DFT results

[r²SCAN] FeO(SO4) (space group No. 85): mean atomic volume = 10.8 A^3/atom
[r²SCAN] ytterbium beryllium silicide (YbBeSi) (space group No. 194): mean atomic volume = 17.6 A^3/atom
[r²SCAN] PrBeAl2 intermetallic (space group No. 63): mean atomic volume = 19.3 A^3/atom
[PBE] titanium tungsten osmium silicide (Ti2WOs3Si3) (space group No. 46): mean atomic volume = 14.5 A^3/atom
[r²SCAN+U] lithium manganese iron oxide (LiMnFe2O4) (space group No. 1): mean atomic volume = 9.8 A^3/atom
[r²SCAN] palladium indium selenide (Pd5InSe) (space group No. 123): mean atomic volume = 16.5 A^3/atom
[PBE] V3Ir11 (space group Cmmm): mean atomic volume = 14.2 A^3/atom
[r²SCAN] lithium tantalum tungsten oxide (LiTaWO6) (space group No. 46): mean atomic volume = 15.6 A^3/atom
[PBE] ReTeS (space group No. 216): mean atomic volume = 22.0 A^3/atom [measured: volume 21.11 Å³/atom (296 K, diffraction)]
[r²SCAN+rVV10] bismuth oxide (Bi2O3) (space group No. 167): mean atomic volume = 15.8 A^3/atom [measured: Bi2O3 (P-421c): volume 16.91 Å³/atom (diffraction)]
[r²SCAN] KPt2Be2 intermetallic (space group No. 139): mean atomic volume = 19.7 A^3/atom
[r²SCAN+rVV10] Cs3P11 (space group R32): mean atomic volume = 35.0 A^3/atom
[r²SCAN] Sr4Hg5O8I2 (space group C2/m): mean atomic volume = 21.9 A^3/atom
[PBE] gadolinium lutetium oxide (GdLuO3) (space group No. 148): mean atomic volume = 14.7 A^3/atom
[r²SCAN+U] cesium rubidium cobalt oxide (CsRbCoO3) (space group No. 40): mean atomic volume = 21.1 A^3/atom
[r²SCAN] Cd2(CN2)F2 (space group C2/m): mean atomic volume = 14.5 A^3/atom
[r²SCAN] Fe4CoRhPd2 intermetallic (space group No. 139): mean atomic volume = 13.2 A^3/atom
[r²SCAN+U] CsFeSiO4 (space group No. 216): mean atomic volume = 18.5 A^3/atom
[PBE] potassium gadolinium telluride (KGdTe4) (space group No. 125): mean atomic volume = 35.3 A^3/atom [measured: volume 33.85 Å³/atom (diffraction)]
[r²SCAN] Zn2AlSn7 intermetallic (space group No. 2): mean atomic volume = 29.7 A^3/atom
[r²SCAN] MgFe4Al8 intermetallic (space group No. 139): mean atomic volume = 13.3 A^3/atom
[r²SCAN] molybdenum iridium platinum boride (Mo2Ir2PtB5) (space group No. 44): mean atomic volume = 10.7 A^3/atom
[r²SCAN] barium tin tungsten oxide (Ba2SnWO6) (space group No. 225): mean atomic volume = 15.9 A^3/atom
[HSE06] cesium sodium hafnium telluride (Cs2Na2HfTe4) (space group No. 21): mean atomic volume = 45.4 A^3/atom